WC gives SnSi<sub>2</sub>O<sub>6</sub> (#5) a calculated minimum direct energy gap of 3.532 eV.
HSE06 hybrid DFT gives cubic sodium niobate a calculated minimum direct energy gap of 3.841 eV. Measurements on NaNbO3 (Pbcm) find a smallest direct gap of 4.45 eV (295 K, spectroscopic ellipsometry).
DFT-LDA gives InSc<sub>2</sub>YN<sub>4</sub> (#119) (-0.8% uniaxial strain along [110]) a calculated minimum direct energy gap of 0.597 eV.
DFT (PBEsol) predicts that Hg<sub>3</sub>SeTe<sub>2</sub> (#156) (-3.6% uniaxial strain along [0001]) (remark: doubtful: the gap is so narrow that the bands may be crossed or inverted) has a calculated minimum direct energy gap of 0.016 eV.